Formula  Symmetry  Case  observed  Method  Volume [Å³/atom]
InAlAsSb  Pmm2  at 0.5 GPa  -  DFT-r2SCAN  28.5
chalcopyrite CuGaSe2  -  -  volume = 21.76 Å³/atom (293 K, diffraction)  DFT (LDA)  21.0